{"compound": "tetraboron carbide", "space_group": "Cm", "method": "optB88-vdW", "bulk elastic modulus [GPa]": 237, "measured": "B4C (R-3m): bulk modulus = 247 GPa"}
{"compound": "NaLuS2", "space_group": "R-3m", "method": "BEEF-vdW", "enthalpy of formation [eV per atom]": -1.88}
{"compound": "Li2In2GeSe6", "space_group": "Cc", "method": "r2SCANh", "mean atomic volume [Å^3/atom]": 26.4, "measured": "volume = 25.68 Å³/atom (296 K, diffraction)"}
{"compound": "CsHoZnTe3", "space_group": "Cmcm", "method": "AM05", "mean atomic volume [Å^3/atom]": 35.9, "measured": "volume = 35.31 Å³/atom (153 K, diffraction)"}
{"compound": "manganese(II) metasilicate clinopyroxene", "method": "BLYP", "bulk elastic modulus [GPa]": 116, "measured": "bulk modulus = 102 GPa (clinopyroxene P21/c)"}
{"compound": "Ba2ZnSi2O7", "space_group": "C2/c", "method": "BLYP", "mean atomic volume [Å^3/atom]": 15.9, "measured": "volume = 14.81 Å³/atom (293 K, diffraction)"}
{"compound": "MnI2", "space_group": "P-3m1", "method": "r2SCAN", "a [Å]": 4.154, "lattice parameter c [Å]": 7.133, "measured": "a = 4.16 Å"}
{"compound": "α-diplatinum silicide", "method": "PET-MAD (a learned potential that was trained on r2SCAN), at its own relaxed structure and not DFT's", "enthalpy of formation [eV per atom]": -0.76, "measured": "formation enthalpy = -213 kJ/mol (298 K)"}
{"compound": "B20 RuGe", "space_group": "P2_13", "method": "AM05", "a [Å]": 4.818, "measured": "a = 4.846 Å (FeSi type, x-ray diffraction)"}
{"compound": "Tl2TeBr6", "space_group": "P4/mnc", "method": "r2SCAN", "a [Å]": 7.411, "lattice parameter c [Å]": 11.125, "measured": "a = 7.468 Å (X-ray powder diffraction)"}
{"compound": "calcite-type iron(III) borate", "method": "rVV10", "mean atomic volume [Å^3/atom]": 9.2, "measured": "volume = 8.95 Å³/atom (diffraction)"}
{"compound": "Na3WO4Cl", "space_group": "P4/nmm", "method": "PBE", "mean atomic volume [Å^3/atom]": 17.4, "measured": "volume = 16.83 Å³/atom (293 K, diffraction)"}
{"compound": "cotunnite-type lead dibromide", "method": "B3LYP", "theoretical VBM–CBM gap [eV]": 3.90, "measured": "band gap = 4.23 eV (from exciton spectrum)"}
{"compound": "copper indium ditelluride", "space_group": "I-42d", "method": "vdW-DF3-opt2", "single-crystal elastic constant C33 [GPa]": 61.8, "single-crystal elastic constant C44 [GPa]": 26.0, "single-crystal elastic constant C66 [GPa]": 26.6}
{"compound": "tetragonal tungsten silicide", "space_group": "I4/mmm", "method": "revPBE", "bulk elastic modulus [GPa]": 215, "measured": "bulk modulus = 222 GPa"}
{"compound": "rock-salt lanthanum monophosphide", "space_group": "Fm-3m", "system": "on the r2SCAN structure", "method": "B3LYP", "theoretical Eg^dir [eV]": 1.03}